Q: What does PET-OMAD-S (machine-learned potential) give for CoIrNi2Si8 (R-3m, No. 166) (+2% uniaxial strain parallel to [0001])?
A: The atomic volume is 13.5 Å3/atom.

Experimentally, LaP (Fm-3m) has a volume of 27.34 Å³/atom (diffraction).
Task: estimate the r²SCAN result for rock-salt LaP (Fm-3m).
Answer: atomic volume 28.0 Å3/atom